DFT results

Crystal & Space group & Case & Functional & Remark & Result & measured \\
\hline
InAlAsSb & Pmm2, No. 25 & +0.5% equibiaxial strain in (001) & DFT (PBEsol) & - & elastic strain energy 0.337 meV/atom; average of the two in-plane principal stresses (tension taken as positive) 0.370 GPa & - \\
Fe$_{5}$Ni & C2/m, No. 12 & under uniaxial strain of +2.4% in the [010] direction & DFT (PBEsol) & - & DOS near E$_{F}$ (about ±0.2 eV) 1.034 states/eV per atom; spin polarization around the Fermi energy -34.30 %; largest on-site spin moment 2.493 μ_B; elastic strain energy 1.096 meV/atom; uniaxial stress (tension positive) 1.651 GPa & - \\
FeBiI & Pmn2$_{1}$, No. 31 & - & LAK & - & DOS near E$_{F}$ (about ±0.2 eV) 0.431 states/eV per atom; spin polarization around the Fermi energy -21.01 %; largest on-site spin moment 2.541 μ_B & - \\
HfSnS2Se2 & - & sheet, +1.5% uniaxial strain in its plane, at right angles to a shortest lattice vector & MACE-MPA-0 (machine-learned potential) & - & elastic strain energy 1.441 meV/atom; uniaxial membrane stress (negative in compression) 0.735 N/m & - \\
Mn3GaN & Pm-3m & -0.8% biaxial strain in the (001) plane & r2SCAN meta-GGA & - & magnetization M 1.64 μB/atom & - \\
SnTe$_{2}$ & Fd$\bar{3}$m, No. 227 & - & SCAN & - & volume 33.2 Å³/atom & - \\
Al$_{3}$Ge & P6$_{3}$/mmc, No. 194 & - & r2SCAN meta-GGA & - & DOS near E$_{F}$ (about ±0.2 eV) 0.426 states/eV per atom & - \\
Al8Cu2PtRu & No. 21 & - & DFT (PBEsol) & - & DOS near E$_{F}$ (about ±0.4 eV) 0.443 states/eV per atom & - \\
Mo4S3Se3Te2 & P3m1 & +1.6% biaxial strain in the (0001) plane & DFT (PBE) & - & calculated bandgap 0.00 eV & - \\
VWO$_{5}$ & Pmn2$_{1}$, No. 31 & - & MACE-MPA-0 (machine-learned potential) & - & lowest zone-center optical phonon frequency (negative if imaginary) 34.72 cm-1 & - \\
SnGe & P3m1, No. 156 & under uniaxial strain of -2.4% in the [0001] direction & PBE+rVV10L & - & calculated bandgap 0.00 eV & - \\
Mg$_{2}$PI & R3m, No. 160 & in the Mg$_{2}$PBr lattice & PBE+D3(BJ) & - & G$_{H}$ 12.13 GPa; VRH-averaged elastic modulus E 33.33 GPa; second-order elastic constant C$_{11}$ 77.74 GPa; second-order elastic constant C$_{12}$ 49.69 GPa; second-order elastic constant C$_{13}$ 22.52 GPa & - \\
K4NaCl5 & R-3m & +2.4% biaxial strain in the (0001) plane & MACE-MPA-0 (machine-learned potential) & - & volume 31.5 Å³/atom & - \\
WGeSi & I4mm, No. 107 & - & DFT (PBE) & - & incompressibility 186 GPa & - \\
AgCoAl & I4mm & - & MACE-MPA-0 (machine-learned potential) & - & volume 14.1 Å³/atom & - \\
TiHfCN & R3m & - & RPBE & - & DOS near E$_{F}$ (about ±0.2 eV) 0.309 states/eV per atom; mean Fermi speed 6.433 10⁵ m/s & - \\
W2Mo & Fmmm & +1.5% uniaxial strain along [010] & SCAN & - & DOS near E$_{F}$ (about ±0.2 eV) 0.456 states/eV per atom; mean Fermi speed 7.996 10⁵ m/s & - \\
L12-ordered CrPt$_{3}$ & - & - & optB88-vdW & - & magnetization M 0.69 μB/atom & net moment = 0.63 μB/atom (from the magnetisation, on an annealed alloy) \\
Ba$_{2}$PbSn$_{3}$O$_{9}$ & P4/mmm, No. 123 & under 2.5 GPa & r2SCAN meta-GGA & - & effective mass of electrons 0.24 m_0 & - \\
GeSnO$_{4}$ & Pmn2$_{1}$, No. 31 & - & DFT-LDA & - & calculated bandgap 1.25 eV & - \\
portlandite CaH$_{2}$O$_{2}$ & - & -0.75% equibiaxial strain in (0001) & PET-OMat-S+D3(BJ) (machine-learned potential) & - & elastic strain energy 0.477 meV/atom; average of the two in-plane principal stresses (tension taken as positive) -0.972 GPa & - \\
BiPF$_{10}$ & P$\bar{1}$, No. 2 & - & PBE+D3(BJ) & - & distance from bismuth to the furthest atom in its first coordination sphere 2.227 Å & - \\
GeSiO4 & Cmmm & -1% uniaxial strain along [001] & GW (G0W0 from PBE) & - & calculated min. direct gap 5.495 eV & - \\
ZrTiO$_{4}$ & I$\bar{4}$m2, No. 119 & +1% equibiaxial strain in (001) & rigid-ion Morse (force field) & - & volume 13.1 Å³/atom & - \\
WReSe4 & P-6m2 & at 6 GPa & rev-vdW-DF2 & - & volume 18.5 Å³/atom & - \\
Sr3ReH7 & P63/mmc & +3% uniaxial strain along [0001] & MACE-MPA-0 (machine-learned potential) & - & elastic strain energy 2.950 meV/atom; uniaxial stress (tension positive) 1.952 GPa & - \\
VOF$_{3}$ & P4$_{1}$, No. 76 & - & PBE+D3(BJ) & - & formation energy -2.59 eV/atom & - \\
hcp Y & P6$_{3}$/mmc, No. 194 & - & r2SCAN+rVV10 & - & volume 33.1 Å³/atom & volume = 33.01 Å³/atom (diffraction) \\
YLuAl2O6 & R3 & - & LAK & doubtful: it includes the strain energy of another functional's geometry & formation energy -3.42 eV/atom & - \\
Zr$_{2}$Co$_{2}$AsSb & R3m, No. 160 & - & DFT (PBE) & - & incompressibility 142 GPa & - \\
Eu$_{3}$STe$_{2}$ & P$\bar{3}$m1, No. 164 & - & PBE+U & - & magnetization M 3.50 μB/atom & - \\
Na$_{6}$LiAgS$_{4}$ & C2/m, No. 12 & -1% equibiaxial strain in (010) & HSE06@PBE & - & calculated bandgap 3.46 eV & - \\